{"compound": "orthorhombic Lu3NbN4", "space_group": "No. 65", "method": "PBEsol", "atomic volume [Å^3/atom]": 12.1}
{"compound": "monoclinic FrRbCuAgTe2", "space_group": "No. 12", "method": "HSE06", "atomic volume [Å^3/atom]": 35.4}
{"compound": "tetragonal CdGa2SnAs4", "space_group": "No. 121", "method": "MACE-MPA-0 (machine-learned potential)", "atomic volume [Å^3/atom]": 26.5}
{"compound": "hexagonal Mo3Rh2Ni", "space_group": "No. 187", "method": "MACE-MPA-0 (machine-learned potential)", "atomic volume [Å^3/atom]": 14.3}
{"compound": "cubic HfFeIrGa", "space_group": "No. 216", "method": "r²SCAN", "atomic volume [Å^3/atom]": 14.5}
{"compound": "monoclinic InAlTe3", "space_group": "No. 12", "method": "MACE-MPA-0+D3(BJ) (machine-learned potential)", "atomic volume [Å^3/atom]": 31.8}
{"compound": "rhombohedral ScLiO2", "space_group": "No. 166", "method": "SevenNet-0 (machine-learned potential)", "atomic volume [Å^3/atom]": 12.8}
{"compound": "Li2MgGeS4", "space_group": "I-4", "method": "B3PW91", "atomic volume [Å^3/atom]": 21.1}
{"compound": "Cu3N", "space_group": "Pm-3m", "system": "+0.8% biaxial strain in the (110) plane", "method": "r²SCAN", "atomic volume [Å^3/atom]": 13.7, "measured": "unstrained Cu3N (Pm-3m): volume 13.87 Å³/atom (diffraction)"}
{"compound": "TeCl", "space_group": "C2/m", "method": "rVV10", "atomic volume [Å^3/atom]": 30.0}
{"compound": "orthorhombic WCoPt", "space_group": "No. 44", "system": "uniaxial strain ε = +2% along [010]", "method": "HSE06", "atomic volume [Å^3/atom]": 13.6}
{"compound": "tetragonal CsNaHgS2", "space_group": "No. 119", "method": "PBEsol", "atomic volume [Å^3/atom]": 27.0}
{"compound": "Ta3NbAs4P4", "space_group": "P1", "method": "r²SCAN", "atomic volume [Å^3/atom]": 17.1}
{"compound": "antiperovskite Sc3InN", "space_group": "Pm-3m", "method": "AM05", "atomic volume [Å^3/atom]": 17.4, "measured": "volume 17.60 Å³/atom (diffraction)"}
{"compound": "rhombohedral Sr3TaVO8", "space_group": "No. 160", "method": "HSE06", "atomic volume [Å^3/atom]": 15.0}
{"compound": "orthorhombic AcBr2I", "space_group": "No. 63", "method": "OFR2", "atomic volume [Å^3/atom]": 33.1}
{"compound": "rhombohedral W2VMoC4", "space_group": "No. 160", "method": "r²SCAN", "atomic volume [Å^3/atom]": 10.0}
{"compound": "MoW2Ru9", "space_group": "P-3m1", "method": "r²SCAN", "atomic volume [Å^3/atom]": 14.1}
{"compound": "hexagonal Zr3Ag3Cu2", "space_group": "No. 189", "method": "EAM (force field)", "remark": "doubtful: it relaxed to a cell whose proportions differ from the given one's by over 8%", "atomic volume [Å^3/atom]": 17.9}
{"compound": "cubic SnGe5N8", "space_group": "No. 216", "system": "(001) in-plane biaxial strain of -1.6%", "method": "PET-MAD-S 1.6 (machine-learned potential)", "atomic volume [Å^3/atom]": 10.3}
{"compound": "rhombohedral CaPbF6", "space_group": "No. 148", "method": "PBEsol+D3", "remark": "doubtful: it relaxed to a cell whose proportions differ from the given one's by over 8%", "atomic volume [Å^3/atom]": 15.4}
{"compound": "Ba2SrO3", "space_group": "Cmcm", "method": "r2SCAN+D3(BJ)+SOC", "atomic volume [Å^3/atom]": 19.1}
{"compound": "KErPo2", "space_group": "P63/mmc", "method": "PBEsol", "atomic volume [Å^3/atom]": 37.0}
{"compound": "defect chalcopyrite ZnAl2Te4", "method": "LDA", "atomic volume [Å^3/atom]": 28.8}